Heusler Cu2TiIn (Fm-3m): theory against experiment

Volume. Calculations give 15.35 Å³/atom with GGA-PBE, 14.12 Å³/atom with DFT-LDA, 14.71 Å³/atom with r2SCAN+rVV10, 15.24 Å³/atom with PET-OMat-S (machine-learned potential), 14.88 Å³/atom with r²SCAN, 15.15 Å³/atom with r2SCAN-L, 14.65 Å³/atom with GGA-PBEsol, 14.63 Å³/atom with PET-OMAD-S (machine-learned potential), 15.06 Å³/atom with HSE, 14.65 Å³/atom with PBEsol+SOC and 14.68 Å³/atom with SCAN. Experiment gives 15.05 Å³/atom (diffraction).

Lattice constant a. Calculations give 6.165 Å with GGA-PBEsol and 6.198 Å with r²SCAN. Measurements give 6.228 Å (X-ray diffraction) and 6.222 Å (Cu2MnAl type).